DFT results

rubidium vanadium chloride (RbVCl3) (space group P63/mmc), +2.25% biaxial strain in the (0001) plane
functional: r²SCAN
largest local magnetic moment (spin contribution): 2.649 μ_B
E_strain: 2.894 meV per atom
⟨σ∥⟩ (tension positive): 0.874 GPa
measured: unstrained RbVCl3 (P63/mmc): ordered moment 2.31 μB (for V, extrapolated to 0 K, by neutron scattering)

mullite-type Al4Bi2O9, +2.25% shear strain between [001] and [010]
functional: PBEsol
E_strain: 1.546 meV per atom
τ: 1.833 GPa

strontium indium selenide (SrIn2Se4) (space group Cccm)
functional: PBEsol
calculated energy band gap: 1.6 eV

Co2AgPd intermetallic (space group P2/m), +0.5% uniaxial strain along [001]
functional: PBEsol
magnetic moment per atom: 0.9 Bohr magnetons per atom

ordered Ba0.5Ca0.5FBr (space group R3m)
functional: PBE+D3
formation energy: -3.3 eV per atom

Pt2CuIn intermetallic (space group P4/mmm)
functional: PBEsol
density of states within about 0.2 eV of the Fermi energy: 0.256 states/eV per atom
⟨vF⟩: 6.115 10⁵ m/s
isotropic shear modulus μ (Hill approximation): 70.59 GPa
Young's modulus (Voigt–Reuss–Hill average): 189.3 GPa
single-crystal elastic constant C11: 265.5 GPa
single-crystal elastic constant C12: 161.6 GPa

GeO (space group P4/nmm), at 0.5 GPa
functional: r2SCAN+rVV10
lowest Γ-point phonon frequency excluding acoustic modes (imaginary reported as negative): 129.6 cm^-1

CoNiAl2 intermetallic (space group P4/mmm)
functional: LDA
remark: without LO-TO splitting
ω_max(Γ): 399 cm^-1

hexagonal diamond Si (space group P63/mmc)
functional: rSCAN
atomic volume: 20 Å3/atom
measured: Si (Fd-3m): volume 20.02 Å³/atom (diffraction)

In4Al3P3As4 (space group R3m)
functional: GFN1-xTB (tight binding)
atomic volume: 24 Å3/atom

HfSSe, sheet
functional: r2SCAN+rVV10
calculated Eg^dir: 1.200 eV

calcium cobalt nickel phosphide (CaCoNiP2) (space group I-4m2), +3.6% uniaxial strain along [001], other dimensions held
functional: PBEsol
avg. NN distance rNN: 2.399 Å
shortest center-to-vertex distance in the Ca coordination polyhedron: 2.985 Å
maximum first-shell bond length around calcium: 3.091 Å

WS2, sheet
functional: PBEsol
density of states within about 0.2 eV of the Fermi energy: 0.402 states/eV per atom
mean in-plane stiffness (2D Young's modulus): 105.7 N/m

CuPt-ordered In0.5Ga0.5Sb, at 1.5 GPa
functional: PBE
ΔV/V0: -3.322 %

lead fluoride (PbF2) (space group P212121), on the lattice of SnF2
functional: PBE
conduction-band effective mass: 0.72 m_e

ordered AsSbSe0.5Te2.5 (space group R3m)
functional: SevenNet-0+D3(BJ) (machine-learned potential)
bulk modulus B: 47 GPa

wurtzite SiC, +1.6% biaxial strain in the (10-10) plane
functional: revTPSS
conduction-band effective mass: 0.35 m_e
measured: unstrained SiC (phase not stated): electron mass 0.6 m_e

Ga2B4N3P3 (space group Amm2)
functional: PBE+D3(BJ)
conduction-band effective mass: 0.57 m_e

tungsten vanadium oxide (WVO4) (space group Cmmm), +2.4% uniaxial strain along [100]
functional: PBE
maximum first-shell bond length around vanadium: 2.016 Å
average Poisson strain: -0.446 %

MoSSe (space group P-3m1)
functional: LDA
isotropic shear modulus μ (Hill approximation): 46.84 GPa
Young's modulus (Voigt–Reuss–Hill average): 113.1 GPa
single-crystal elastic constant C11: 218.5 GPa
single-crystal elastic constant C12: 52.64 GPa
single-crystal elastic constant C13: 15.78 GPa

BiCuSCl2 (space group Cmcm), -2% uniaxial strain along [100]
functional: PET-OMat-S+D3(BJ) (machine-learned potential)
E_strain: 1.128 meV per atom
σ_uniaxial (tensile > 0): -0.828 GPa

Ba2VRuO6 (space group P4/mmm), +1.2% shear strain between [100] and [001]
functional: PBE
avg. NN distance rNN: 2.130 Å
shortest center-to-vertex distance in the O coordination polyhedron: 1.873 Å
maximum first-shell bond length around oxygen: 2.064 Å

CoAgAl2 intermetallic (space group P4/mmm), +1% uniaxial strain along [001]
functional: r²SCAN
density of states within about 0.2 eV of the Fermi energy: 0.229 states/eV per atom
⟨vF⟩: 8.593 10⁵ m/s
spin polarisation of the electronic states near the Fermi level: 20.73 %
largest local magnetic moment (spin contribution): 0.753 μ_B

Y4As2S3 (space group P-6m2)
functional: MACE-MPA-0+D3(BJ) (machine-learned potential)
isotropic shear modulus μ (Hill approximation): 26.17 GPa
Young's modulus (Voigt–Reuss–Hill average): 69.85 GPa
single-crystal elastic constant C11: 110.6 GPa
single-crystal elastic constant C12: 65.48 GPa
single-crystal elastic constant C13: 41.86 GPa
single-crystal elastic constant C33: 114.9 GPa